DFT results

LDA gives Se (P3_121, no. 152) (+2.25% [11-20]/[0001] shear strain) a theoretical minimum direct band gap of 0.404 eV. Measurements on unstrained Se (P3221) find a smallest direct gap of 1.95 eV (at an unstated temperature).